Calculations on Bi substituting for Sn (site 5 of 5) in CdSn7O8 (Amm2) (7.14% Bi) with r2SCAN+D3(BJ) yield a unit-cell parameter a of 3.821 angstrom, a b lattice parameter of 7.523 angstrom, a lattice constant c of 18.97 angstrom, a ⟨d⟩ from the doped site to its 4 NNs of 2.171 angstrom and a per-atom volume change ΔV/V_0 of -0.309 %.
Calculations on Zr2AlSi2 (zirconium aluminum silicide) (C2/c) with PET-OMAD-S (machine-learned potential) yield an atomic volume of 16.7 Å³ per atom.
With DFT (PBEsol), we obtain for a film with its surfaces parallel to the (100) planes of intermetallic Co2Pd2Ni5 (about 10 Å thick (on the ordered crystal's own axes), with Pt for the outermost Co) a N(E) within ~0.2 eV of E_F of 1.435 states/eV per atom, a spin polarisation near the Fermi level of -71.84 % and a largest local spin magnetic moment μ_spin of 1.851 μB.
With DFT (r2SCAN), we obtain for NbIrCu4 (F-43m) a N(E) within ~0.4 eV of E_F of 0.322 states/eV per atom.
With B3PW91, we obtain for SrTa2O6 (Pnma) a calculated largest eigenvalue gap in the neighborhood of the Fermi level of 5.082 eV and a calculated energy gap between occupied and unoccupied states of 5.082 eV. When it is measured, the band gap is 4.4 eV (powder, diffuse-reflection absorption spectroscopy).
With hybrid DFT (HSE06), we obtain for the Be_Mg defect in intermetallic Li2MgCdBi2 (P-4m2) (1 in 4) an energy of substitution of 1.68 eV.
With r2SCAN+SOC, we obtain for a (110) slab of intermetallic TiV2Ir (Ama2) (5.9 Å film) (remark: doubtful: it includes the strain energy of another functional's geometry) a surface energy γ of 3.06 J/m2.
With DFT (r2SCAN), we obtain for a (10-10) slab of intermetallic YRu2 (P63/mmc) (4.5 Å film) a N(E) within ~0.2 eV of E_F of 1.340 states/eV per atom.